Calculated properties

the iron aluminum silicide Fe3Al2Si4 in Cmcm was studied in HSE, where its calculated bandgap energy equals 0.00 eV.
the magnesium mercury vanadium sulfide Mg4Hg11VS16 in Fmm2 was studied in HSE, where its calculated bandgap energy equals 0.34 eV.
Within r²SCAN, RhCuGa2 intermetallic in Cmme is found to have a calculated bandgap energy of 0.00 eV.
Within G0W0 with spin-orbit coupling, zinc orthoarsenite in Pbam is found to have a calculated bandgap energy of 5.90 eV.
CaLa2In3 in P-3m1 was studied in r2SCAN+rVV10, where its calculated bandgap energy equals 0.00 eV.
GdInO3 in P63/mmc was studied in HSE, where its calculated bandgap energy equals 3.46 eV.
Zr5Pb3Sn in P63/mcm was studied in r²SCAN, where its calculated bandgap energy equals 0.00 eV.
dolomite-type SrMgC2O6 was studied in HSE, where its calculated bandgap energy equals 7.06 eV.
Within r²SCAN, the bismuth neptunium oxide Bi6NpO12 in R-3 is found to have a calculated bandgap energy of 2.13 eV.
Within HSE, the silver mercury sulfide Ag12HgS6 in R-3 is found to have a calculated bandgap energy of 1.15 eV.
SrGeO2 in Pmmn was studied in an optimally tuned hybrid with spin-orbit coupling, where its calculated bandgap energy equals 3.84 eV.
Within HSEsol, the bismuth scandium tantalum sulfide Bi15Sc16TaS48 in R3 is found to have a calculated bandgap energy of 0.85 eV.
Within HSE, half-Heusler BiNiHo (remark: 4f levels left out) is found to have a calculated bandgap energy of 0.29 eV.
LaLu8Y7O32 in Cm was studied in HSE, where its calculated bandgap energy equals 5.75 eV.
Al15Ag16SbTe8Se24 in P1 was studied in HSEsol, where its calculated bandgap energy equals 1.80 eV.
K2SiTe5 in I4/mcm was studied in DD-r2SCANH with spin-orbit coupling, where its calculated bandgap energy equals 0.90 eV.
CdZn4Se5 in I-4m2 was studied in DD-r2SCANH with spin-orbit coupling, where its calculated bandgap energy equals 2.41 eV. Measurements on Cd0.2Zn0.8Se (alloy, zincblende, F-43m) find a band gap of 2.37 eV (film, 300 K, spectroscopic ellipsometry).
GaBa2HP4O14 in P-1 was studied in DD-r2SCANH with spin-orbit coupling, where its calculated bandgap energy equals 9.60 eV.
Within HSE, Cs16BrF15 in Fm-3m is found to have a calculated bandgap energy of 7.22 eV.
Within DD-RSH-CAM with spin-orbit coupling, Zn4TeSe3 in Pmm2 is found to have a calculated bandgap energy of 2.41 eV.
Within DD-RSH-CAM with spin-orbit coupling, rocksaline MoMgN2 is found to have a calculated bandgap energy of 1.26 eV.
Within HSE, Sc24NiSe24S23 in P1 is found to have a calculated bandgap energy of 1.27 eV.
AlMnSiO5 in Pnma was studied in r2SCAN+U, where its calculated bandgap energy equals 1.98 eV.
Within HSE, the lithium manganese iodide LiMnI4 in P2/m is found to have a calculated bandgap energy of 0.00 eV.